TlYS2 (R-3m) by RPBE => computed VBM–CBM gap 1.64 eV
Ag2CuIn (P3m1), at 5 GPa by r²SCAN => density of states N(E) averaged over approximately EF ± 0.2 eV 0.256 states/eV per atom
zinc blende Sn0.5Ge0.5, pressure: 1 GPa by LDA => density of states N(E) averaged over approximately EF ± 0.2 eV 0.048 states/eV per atom
WC-type NbN (P-6m2), at 12 GPa by r²SCAN => average volume per atom 10.5 Å^3/atom [experimental value: NbN (P-6m2) at ambient pressure: volume 10.44 Å³/atom (diffraction)]
Mg2LiIr3In2 (P-4m2) by MACE-MPA-0 (machine-learned potential) => bulk modulus B 124 GPa
LaYAl2O6 (P4/mmm) by r²SCAN => elastic tensor component C33 379.8 GPa, elastic tensor component C44 164.2 GPa, Poisson's ratio from the Hill-averaged bulk and shear moduli 0.224, longitudinal acoustic velocity (polycrystalline average) 8.268 km s⁻¹, isotropic aggregate VS 4.932 km s⁻¹, ΘD (elastic) 744.0 K
CaIn2 (P63/mmc), -2.4% biaxial strain in the (0001) plane by r²SCAN => a-axis length 4.785 Å, c-axis length 7.906 Å, density 5.713 g/cc, mean nearest-neighbour (NN) spacing 2.977 Å, minimum distance from Ca to its nearest neighbors 3.184 Å, longest center-to-vertex distance in the Ca coordination polyhedron 3.953 Å [experimental value: unstrained CaIn2 (CaIn2 type, P63/mmc): a = 4.9, c = 7.75 Å]
PbCaSn2O6 (I-42m) by r²SCAN => formation enthalpy -2.03 eV atom⁻¹
BaK2S2 (P-3m1) by r²SCAN => Hill-averaged shear modulus GH 13.90 GPa, aggregate Young's modulus Y (VRH) 35.89 GPa, elastic tensor component C11 48.74 GPa, elastic tensor component C12 20.41 GPa, elastic tensor component C13 20.95 GPa
Au2SiP2 (Cmcm), pressure: 1.5 GPa by PET-OMAD-S (machine-learned potential) => average volume per atom 18.8 Å^3/atom
LiAgTe (F-43m) by GGA-PBEsol => Hill-averaged shear modulus GH 15.79 GPa, aggregate Young's modulus Y (VRH) 42.46 GPa, elastic tensor component C11 59.30 GPa, elastic tensor component C12 38.61 GPa, elastic tensor component C44 20.97 GPa
PbBi (P4/mmm) by PBE+D3 => average volume per atom 32.0 Å^3/atom
Al3P2As (P3m1), -1% [0001] uniaxial strain by GGA-PBEsol => average volume per atom 21.1 Å^3/atom
ordered Sc0.625Al0.375N (Pm), ε_biax = -2.4% in the (001) plane by GGA-PBE => longest center-to-vertex distance in the Al coordination polyhedron 2.168 Å, ε⊥ (normal to the (001) plane) 0.891 %
tetragonal perovskite PbTiO3 by HSE06 => computed Eg (direct) 3.913 eV
LaInSc2O6 (R32) by MACE-MPA-0 (machine-learned potential) => lowest Γ-point phonon frequency excluding acoustic modes (imaginary reported as negative) -121.3 1/cm
TiSnSi2O8 (P3), at 4 GPa by GGA-PBEsol => average volume per atom 17.1 Å^3/atom
YSc2In2N5 (R3m), ε_biax = +3% in the (0001) plane by GGA-PBE => average electron effective mass 0.62 m0
TiO2 (P3121) by GGA-PBE => computed Eg (direct) 3.441 eV [experimental value: TiO2 (anatase, I41/amd): smallest direct gap 3.5 eV]
ordered SnS0.25Se0.75 (Pmmm) by GGA-PBEsol => density 6.011 g/cc, mean nearest-neighbour (NN) spacing 2.930 Å, a-axis length 4.170 Å, unit-cell parameter b 5.906 Å, c-axis length 8.343 Å, mean Sn-site bond distance (CN = 6) 2.951 Å
Ga7Sb6As (R3m) by GGA-PBE => density 5.264 g/cc, mean nearest-neighbour (NN) spacing 2.645 Å, a-axis length 4.354 Å, c-axis length 74.56 Å, mean Sb-site bond distance (CN = 4) 2.679 Å
wurtzite CdS (P63mc), -1.6% [11-20] uniaxial strain by WC => strain energy per atom 0.948 meV per atom, σ (uniaxial, tension positive) -0.761 GPa
BC8 Si by GFN1-xTB (tight binding) => average volume per atom 20.2 Å^3/atom [experimental value: volume 18.26 Å³/atom (diffraction)]
paraelectric LiNbO3 (R-3c), -0.5% biaxial strain in the (11-20) plane by GGA-PBEsol => strain energy per atom 0.673 meV per atom, mean in-plane stress (negative in compression) -1.621 GPa